PBEsol predicts that CoBaSO (Cmcm, no. 63) (ε_[010] = +0.75%, uniaxial) has an a-axis length of 3.880 Å, a b-axis lattice constant of 12.59 Å, a lattice parameter c of 6.012 Å, a theoretical density of 5.524 g/cc, a mean NN distance of 2.227 Å and a shortest S–neighbor distance in the first coordination shell of 2.263 Å. When CoBaSO (Cmcm) is measured, a = 3.988, b = 12.755, c = 6.107 Å (X-ray powder diffraction, on the paper's own axes).

PBEsol gives tantalum pentoxide (I4/mmm, no. 139) (at a pressure of 4 GPa) an a-axis length of 5.232 Å, a lattice parameter c of 9.411 Å, a theoretical density of 5.697 g/cc, a mean NN distance of 1.893 Å, a shortest O–neighbor distance in the first coordination shell of 1.867 Å and a d_max from O to its first coordination shell of 1.913 Å. As measured, Ta2O5 (phase not stated) at ambient pressure has a density of 8.24 g/cm³.

PBE gives Au3K3Sb2 (R-3m, no. 166) (ε_[0001] = -1.5%, uniaxial) an a-axis length of 6.416 Å, a lattice parameter c of 21.41 Å, a theoretical density of 6.213 g/cc, a mean NN distance of 3.046 Å, a shortest Au–neighbor distance in the first coordination shell of 2.690 Å and a d_max from Au to its first coordination shell of 2.690 Å. As measured, unstrained Au3K3Sb2 (R-3m) has a = 6.198, c = 21.52 Å (diffraction).

PBE+U gives Co2Na11K3O9 (P3, no. 143) an a-axis length of 6.747 Å and a lattice parameter c of 10.08 Å.

r2SCAN predicts that δ′-niobium nitride (P6_3/mmc, no. 194) (ε_[1-100] = -0.8%, uniaxial) has an a-axis length of 2.913 Å, a lattice parameter c of 5.850 Å, a theoretical density of 8.211 g/cc, a mean NN distance of 2.229 Å, a shortest Nb–neighbor distance in the first coordination shell of 2.229 Å and a d_max from Nb to its first coordination shell of 2.234 Å. When unstrained NbN (phase not stated) is measured, the density is 8470 kg/m³. When unstrained NbN (δ (NbN II), hexagonal, P63/mmc) is measured, a = 2.968, c = 5.535 Å (X-ray powder diffraction).

PBE gives ZnMg2O3 (P-3m1, no. 164) (ε_[0001] = -3.6%, uniaxial) an a-axis length of 3.053 Å, a lattice parameter c of 7.129 Å, a theoretical density of 4.676 g/cc, a mean NN distance of 2.115 Å, a shortest Zn–neighbor distance in the first coordination shell of 2.150 Å and a d_max from Zn to its first coordination shell of 2.150 Å.

r2SCAN predicts that In2GaYN4 (Pm) (-2% uniaxial strain along [001]) has an a-axis length of 5.569 Å, a b-axis lattice constant of 3.542 Å, a lattice parameter c of 6.074 Å, a theoretical density of 6.158 g/cc, a mean NN distance of 2.068 Å and a shortest In–neighbor distance in the first coordination shell of 2.151 Å.

PBEsol predicts that Al3Cu3Ni (Cm, no. 8) (ε_[010] = -0.75%, uniaxial) has an a-axis length of 8.736 Å, a b-axis lattice constant of 3.075 Å, a lattice parameter c of 6.463 Å, a theoretical density of 6.330 g/cc, a mean NN distance of 2.479 Å and a shortest Ni–neighbor distance in the first coordination shell of 2.461 Å.

PBEsol gives ordered Cd0.5Hg0.5Te (P-4m2, no. 115) an a-axis length of 4.607 Å, a lattice parameter c of 6.490 Å, a theoretical density of 6.850 g/cc, a mean NN distance of 2.815 Å, a shortest Te–neighbor distance in the first coordination shell of 2.813 Å and a d_max from Te to its first coordination shell of 2.822 Å.

PBEsol predicts that scandium tantalate (Cmmm, no. 65) (at a pressure of 15 GPa) has an a-axis length of 6.519 Å, a b-axis lattice constant of 6.641 Å, a lattice parameter c of 3.074 Å, a theoretical density of 7.234 g/cc, a mean NN distance of 1.965 Å and a Sc-site bond length averaged over the 6 nearest neighbours of 2.042 Å.

PBEsol gives AuCuAl2 (P-3m1) an a-axis length of 3.845 Å, a lattice parameter c of 5.145 Å, a theoretical density of 7.926 g/cc and a mean NN distance of 2.517 Å.

PBEsol gives TiCuBaO4 (I4mm, no. 107) (at a pressure of 2 GPa) an a-axis length of 3.701 Å, a lattice parameter c of 12.59 Å, a theoretical density of 6.022 g/cc, a mean NN distance of 2.029 Å, a shortest Ti–neighbor distance in the first coordination shell of 2.019 Å and a d_max from Ti to its first coordination shell of 2.019 Å.

PBE gives Mn2Cd2Sn (P-4) an a-axis length of 6.700 Å and a lattice parameter c of 9.300 Å.

PBE predicts that spinel zinc thiochromite (Fd-3m, no. 227) (ISPIN = 1) has an a-axis length of 9.778 Å, a theoretical density of 4.229 g/cc and a mean NN distance of 2.301 Å. As measured, ZnCr2S4 (H1_1 (spinel type), Fd-3m) has a = 9.94 Å (diffraction). As measured, ZnCr2S4 (kalininite, spinel, Fd-3m) has a density of 4.045 g/cm³ (natural mineral with minor Cu, V and Sb, calculated from X-ray cell).

PBEsol gives SnHf2GeO8 (Immm, no. 71) (at a pressure of 10 GPa) an a-axis length of 6.191 Å, a b-axis lattice constant of 6.556 Å, a lattice parameter c of 6.602 Å, a theoretical density of 8.382 g/cc, a mean NN distance of 1.944 Å and a shortest Sn–neighbor distance in the first coordination shell of 1.978 Å.

PBEsol gives scandium aluminate (R3c, no. 161) an a-axis length of 5.070 Å, a lattice parameter c of 13.14 Å, a theoretical density of 4.085 g/cc, a mean NN distance of 1.913 Å, a shortest Al–neighbor distance in the first coordination shell of 1.877 Å and a d_max from Al to its first coordination shell of 1.966 Å. As measured, ScAlO3 (perovskite, Pnma) has a density of 4.28 g/cm³.

PBE predicts that Bi2Na2S3Se (Imm2, no. 44) (ε_[001] = -1.6%, uniaxial) has an a-axis length of 5.736 Å, a b-axis lattice constant of 5.803 Å, a lattice parameter c of 11.76 Å, a theoretical density of 5.424 g/cc, a mean NN distance of 2.830 Å and a shortest S–neighbor distance in the first coordination shell of 2.786 Å.

PBE predicts that V3Hf2Si (P6_3/mmc, no. 194) has an a-axis length of 5.125 Å and a lattice parameter c of 8.520 Å.

PBEsol predicts that NbTaCN (Pmm2, no. 25) (biaxially strained by -1.2% in the (010) plane) has an a-axis length of 2.817 Å, a b-axis lattice constant of 2.997 Å, a lattice parameter c of 5.098 Å, a theoretical density of 11.57 g/cc, a mean NN distance of 2.205 Å and a shortest N–neighbor distance in the first coordination shell of 2.216 Å.

PBE gives ordered In0.75Ga0.25As (P-43m, no. 215) (ε_[111] = -0.8%, uniaxial) an a-axis length of 6.073 Å, a theoretical density of 5.294 g/cc, a mean NN distance of 2.575 Å, a shortest In–neighbor distance in the first coordination shell of 2.662 Å, a d_max from In to its first coordination shell of 2.668 Å and a ⟨ε⊥⟩ of 0.248 %.

r2SCAN predicts that SnCuAg2 (Pmm2, no. 25) (ε_[001] = -0.5%, uniaxial) has an a-axis length of 4.628 Å, a b-axis lattice constant of 6.025 Å, a lattice parameter c of 4.970 Å, a theoretical density of 9.537 g/cc, a mean NN distance of 2.837 Å and a shortest Cu–neighbor distance in the first coordination shell of 2.838 Å.

PBE gives PtRuGeSi (P2_1, no. 4) (biaxially strained by +3% in the (010) plane) an a-axis length of 5.011 Å, a b-axis lattice constant of 4.674 Å, a lattice parameter c of 5.038 Å, a theoretical density of 11.17 g/cc, a mean NN distance of 2.503 Å and a d_max from Ge to its first coordination shell of 3.226 Å.

PBE gives cubic potassium hexabromoselenate (Fm-3m, no. 225) an a-axis length of 10.67 Å, a theoretical density of 3.478 g/cc and a mean NN distance of 2.861 Å. As measured, it has a = 10.38 Å (K2PtCl6 type (J1_1)).

PBE gives barium dititanate (C2/m, no. 12) an a-axis length of 17.04 Å, a b-axis lattice constant of 3.906 Å, a lattice parameter c of 9.663 Å, a theoretical density of 4.976 g/cc, a mean NN distance of 1.989 Å and a conventional unit cell angle β of 102.9 °. As measured, BaTi2O5 (monoclinic, C2) has a density of 5.2 g/cm³ (single crystal).

PBEsol predicts that MgCd2ZnO4 (Cm) (-1.5% uniaxial strain along [100]) has an a-axis length of 12.45 Å, a b-axis lattice constant of 3.407 Å, a lattice parameter c of 5.830 Å, a theoretical density of 5.680 g/cc, a mean NN distance of 2.016 Å and a shortest Mg–neighbor distance in the first coordination shell of 1.945 Å.

PBEsol gives Co7Mo3Nb2Ta (R3m, no. 160) an a-axis length of 4.744 Å, a lattice parameter c of 25.43 Å, a theoretical density of 10.72 g/cc and a mean NN distance of 2.467 Å.

r2SCAN predicts that InScZrC (P-6m2, no. 187) has an a-axis length of 3.362 Å, a lattice parameter c of 15.11 Å, a theoretical density of 5.908 g/cc, a mean NN distance of 2.519 Å, a shortest Sc–neighbor distance in the first coordination shell of 2.337 Å and a d_max from Sc to its first coordination shell of 2.337 Å.

PBEsol predicts that GaIn3N3As (P3m1, no. 156) (biaxially strained by -1% in the (11-20) plane) has an a-axis length of 3.552 Å, a lattice parameter c of 12.18 Å, a theoretical density of 6.560 g/cc, a mean NN distance of 2.171 Å, a shortest N–neighbor distance in the first coordination shell of 2.087 Å and a d_max from N to its first coordination shell of 2.191 Å.

PBE predicts that perovskite potassium nickel trifluoride has an a-axis length of 4.060 Å, a theoretical density of 3.842 g/cc, a mean NN distance of 2.198 Å, a shortest K–neighbor distance in the first coordination shell of 2.871 Å and a d_max from K to its first coordination shell of 2.871 Å. Experimentally, it has a = 4.01 Å (cubic, single crystal, 275 K, X-ray Bond technique) and a density of 3.99 g/cm³ (perovskite).

r2SCAN gives Ta4C3Si (P6_3/mmc, no. 194) an a-axis length of 3.183 Å, a lattice parameter c of 22.59 Å, a theoretical density of 13.20 g/cc and a mean NN distance of 2.262 Å.

PBEsol predicts that Al2NP (P3m1, no. 156) has an a-axis length of 3.460 Å, a lattice parameter c of 5.764 Å, a theoretical density of 2.749 g/cc, a mean NN distance of 2.025 Å, a shortest N–neighbor distance in the first coordination shell of 1.899 Å and a d_max from N to its first coordination shell of 2.053 Å.

r²SCAN+D3(BJ) predicts that PtHfS4 (P2/m, no. 10) (biaxially strained by -1.5% in the (100) plane) has an a-axis length of 5.855 Å, a b-axis lattice constant of 3.540 Å, a lattice parameter c of 5.856 Å, a theoretical density of 6.868 g/cc, a mean NN distance of 2.433 Å and a shortest S–neighbor distance in the first coordination shell of 2.405 Å.